Calculated properties

SC16 GaAs (Pa-3), +2% uniaxial strain along [001] / SevenNet-l3i5 (machine-learned potential) / V/N 22.1 A^3/atom; vs experiment: unstrained GaAs (F-43m): volume = 22.59 Å³/atom (diffraction)
tetragonal Ag$_{2}$TeI$_{4}$ (I4/m), biaxial ε$_{∥}$ = -1.6%, (100) plane / hybrid DFT (HSE06) / calculated min. direct gap 2.429 eV / energy difference ΔE with respect to the unstrained lattice 1.340 meV per atom / mean biaxial stress (tension positive) -0.349 GPa
monoclinic LuO$_{2}$ (C2/m) / DFT-PBEsol / average ε$_{∞}$ 4.338 / n$_{∞}$ (orientational average) 2.083
InGeCrF6 (P3), +1.5% uniaxial strain along [11-20] / rVV10 / density ρ 3.984 g/cm³ / average nearest-neighbor distance ⟨d$_{NN}$⟩ 2.011 Å / mean strain normal to the load axis -0.736 %
montroydite (HgO) (Pnma), +2% (001) biaxial strain, out-of-plane dimension fixed / evGW0@r²SCAN / calculated min. direct gap 3.241 eV
hexagonal ZrAl$_{2}$ (P6/mmm), uniaxially strained by -4.5% along [1$\bar{1}$00] / HSEsol (remark: without LO-TO splitting) / highest-frequency Γ mode without LO–TO splitting 465 1/cm
orthorhombic InSnSb$_{2}$ (Cmmm) / DFT (LDA) / DOS within ~0.2 eV of E$_{F}$ 0.596 states/eV per atom / mean Fermi speed 8.349 10⁵ m/s
orthorhombic RhNiAg$_{4}$ (Pmmm) / DFT-PBEsol / V/N 15.1 A^3/atom
MgSc2B6 (P6/mmm) / hybrid DFT (HSE06) / lowest zone-centre optic mode frequency (negative when imaginary) 270.1 1/cm
TiMoNi2Zn2 (P-3m1) / DFT (r2SCAN) / density ρ 8.385 g/cm³ / average nearest-neighbor distance ⟨d$_{NN}$⟩ 2.463 Å / lattice constant a 4.225 Å / c lattice constant 5.021 Å / average distance from the Mo site to its 14 nearest neighbors 2.705 Å
L12 AlCu$_{3}$, 3 GPa / DFT-PBEsol / DOS within ~0.2 eV of E$_{F}$ 0.295 states/eV per atom / mean Fermi speed 10.82 10⁵ m/s
BaSrHf3S8 (Cm) / DFT-PBEsol (remark: doubtful) / CBM effective mass 0.66 m_0
hexagonal CrP$_{2}$ (P$\bar{6}$m2) / DFT (r2SCAN) / density ρ 4.389 g/cm³ / average nearest-neighbor distance ⟨d$_{NN}$⟩ 2.217 Å / lattice constant a 3.196 Å / c lattice constant 4.874 Å / mean first-shell distance at the P site 2.183 Å
orthorhombic Hf$_{3}$InN (Cmcm) / TM / calculated bandgap energy 0.00 eV
BaSrMnWO6 (F-43m) / WC / magnetic moment 0.50 Bohr magnetons per atom
tetragonal LiBa$_{2}$NS (P4/mmm) / DFT-PBEsol / DOS within ~0.2 eV of E$_{F}$ 0.179 states/eV per atom / shear modulus (VRH average) 29.20 GPa / Hill Young's modulus E$_{H}$ 73.25 GPa / C$_{11}$ 109.7 GPa / C$_{12}$ 40.02 GPa / C$_{13}$ 16.40 GPa
monoclinic CsLiSnBr$_{4}$Cl$_{2}$ (C2), biaxial ε$_{∥}$ = -2%, (001) plane / hybrid DFT (HSE06) / d$_{max}$ from Br to its first coordination shell 2.771 Å / lattice strain Δd/d$_{0}$ of the (001) planes 1.731 %
Sr4BeCdP2As2 (Pm, no. 6) / MACE-MPA-0 (machine-learned potential) / K$_{0}$ 33 GPa
monoclinic ordered Ba$_{0.5}$Sr$_{0.5}$BiBS$_{4}$ (Cm) / DFT (r2SCAN) / density ρ 4.430 g/cm³ / average nearest-neighbor distance ⟨d$_{NN}$⟩ 2.197 Å / lattice constant a 14.82 Å / unit cell dimension b 6.235 Å / c lattice constant 7.630 Å / β angle of the conventional unit cell 101.6 degrees
gamma-Mg$_{2}$GeO$_{4}$, 6 GPa / DFT-PBEsol / lattice constant a 8.171 Å / density ρ 4.511 g/cm³ / average nearest-neighbor distance ⟨d$_{NN}$⟩ 1.851 Å / shortest bond length from Mg to its first coordination sphere 2.039 Å / d$_{max}$ from Mg to its first coordination shell 2.039 Å / relative volume variation -3.217 %; vs experiment: Mg2GeO4 (spinel, Fd-3m) at ambient pressure: a = 8.225 Å; Mg2GeO4 (spinel, Fd-3m) at ambient pressure: density = 4.38 g/cm³
trigonal Cs$_{2}$LiInCl$_{6}$ (P$\bar{3}$m1), uniaxially strained by +1.5% along [1$\bar{1}$00], zero transverse strain / DFT (LDA) / calculated min. direct gap 3.414 eV
PbSnO3 (R-3), on the lattice of CdSnO3 / DFT (r2SCAN) / average nearest-neighbor distance ⟨d$_{NN}$⟩ 2.097 Å / average distance from the Pb site to its 6 nearest neighbors 2.454 Å
MgGeS2 (R-3m) / DFT (LDA) / directionally averaged hole effective mass (harmonic mean) 0.660 m_0
cubic HfAuCu$_{4}$ (F$\bar{4}$3m), +2% (001) biaxial strain, out-of-plane dimension fixed / hybrid DFT (HSE06) (remark: without LO-TO splitting) / highest-frequency Γ mode without LO–TO splitting 301 1/cm